Simulation summary

tetragonal Pd3V2 in I4/mmm, +1.5% [110] uniaxial strain / r²SCAN / density of states within about 0.2 eV of the Fermi level: 0.972 states/eV per atom / energy relative to the unstrained cell: 1.040 meV/atom / uniaxial stress, positive in tension: 1.742 GPa
tetragonal PbCu2Hf2SiAs2 in P-4m2, fixed Hf2Cu2GeSiAs2 cell / r²SCAN / bulk modulus: 168 GPa
rhombohedral Al4N2PSb in R3m / PET-OMat-S (machine-learned potential) (remark: doubtful: it includes the strain energy of another functional's geometry) / formation energy: -0.54 eV per atom
monoclinic OsSc2LiO6 in P21/c, biaxial ε∥ = +1%, (001) plane / HSE06 / calculated band gap: 1.94 eV
HfPdSb in P-62m / r²SCAN / volume: 19.4 Å³ per atom
CsVCl6 in C2/m / HSE06 / calculated smallest direct gap: 2.072 eV / energy relative to the R-3m structure: 1.01 meV/atom
monoclinic AsTe2 in C2/m, -3% [100] uniaxial strain / SCAN+rVV10 (remark: doubtful: the gap is so narrow that the bands may be crossed or inverted) / calculated smallest direct gap: 0.422 eV
orthorhombic Ca3BaO4 in Cmmm, at 3 GPa / SevenNet-0 (machine-learned potential) / volume: 15.6 Å³ per atom
monoclinic VMo2Se6 in C2/m / optB88-vdW / net magnetic moment: 0.04 μB per atom
C4H15B11Br6Ge in P-1 / r²SCAN+D3(BJ) / formation energy: -0.35 eV per atom
orthorhombic ScSe3 in Cmcm / SOGGA / calculated band gap: 0.00 eV
rhombohedral HfLu2SrO6 in R-3 / PBEsol (remark: without LO-TO splitting) / highest zone-center phonon frequency: 690 cm⁻¹
orthorhombic Be5STe4 in Imm2 / r²SCAN / hole mass (harmonic mean over directions): 0.351 m_e
2H-SnS2 in P-3m1, +2.4% shear strain between [1-100] and [11-20] / LDA / hole mass (harmonic mean over directions): 1.120 m_e
rhombohedral BiCaBaBr in R-3m / TASK (remark: doubtful) / hole mass (harmonic mean over directions): 1.891 m_e
monoclinic Mn6Cd4TeS3Se6 in Pm, collinear AFM, moments changing sign from one (010) plane to the next / PBEsol / largest spin moment on one atom: 3.926 μB / energy relative to the ferromagnetic start: -201.2 meV per Mn atom
orthorhombic Al3Co3MoTa in Pmm2 / PBEsol / net magnetic moment: 0.20 μB per atom
monoclinic AuAg7Ca2P4 in Pm, biaxial ε∥ = -1.2%, (001) plane / LDA / density of states within about 0.4 eV of the Fermi level: 0.184 states/eV per atom
monoclinic GaFeInF6 in C2, parallel spin alignment / WC / net magnetic moment: 0.44 μB per atom
tetragonal V2Ag3LiK2O8 in P-4, biaxial ε∥ = +1%, (001) plane / PBEsol / volume: 14.4 Å³ per atom
TmAgTe2 in R-3m / PBEsol / formation energy: -0.73 eV per atom
orthorhombic Au2TlKI4 in I222 / r²SCAN (remark: doubtful) / mean electron effective mass: 1.01 electron masses
tetragonal AlCoRuV in P4mm, fixed VRuCoGa cell / mBEEF / net magnetic moment: 0.29 μB per atom
CaIrGaSn in Cmc21, at 2 GPa / OFR2 / calculated band gap: 0.00 eV
SrAg2Ga3 in P6/mmm / PET-OMat-S (machine-learned potential) / volume: 21.0 Å³ per atom
cubic CuGe in P213 / rMS-RPBEl / density of states within about 0.2 eV of the Fermi level: 0.348 states/eV per atom
tetragonal W6NbTa in P4/mmm, biaxial ε∥ = +3%, (001) plane / PET-MAD-S 1.6 (machine-learned potential) / energy relative to the unstrained cell: 31.82 meV/atom / mean in-plane stress, positive in tension: 10.02 GPa
cubic perovskite FeSrO3 in Pm-3m / SCAN / density of states within about 0.2 eV of the Fermi level: 0.165 states/eV per atom / spin polarisation near the Fermi level: 13.16 % / largest spin moment on one atom: 3.374 μB [measured: ordered moment = 2.96 μB (for Fe, at 2 K, by neutron diffraction, on a single crystal)]
triclinic ZnCu2GeS3Te in P1, at 2 GPa / HSE06 / calculated smallest direct gap: 1.091 eV
La2Co2PbGe3Si2 in Cm / r²SCAN / density of states within about 0.4 eV of the Fermi level: 0.362 states/eV per atom / energy relative to the C2 order: -1.075 meV/atom
tetragonal NiRuTiHf in P4mm / PET-OMat-S (machine-learned potential) / formation energy: -0.54 eV per atom
monoclinic SnZnCu2S3Se in Cc, biaxial ε∥ = +1%, (001) plane / SG4 / density of states within about 0.4 eV of the Fermi level: 0.303 states/eV per atom / energy relative to the unstrained cell: 1.152 meV/atom / mean in-plane stress, positive in tension: 1.011 GPa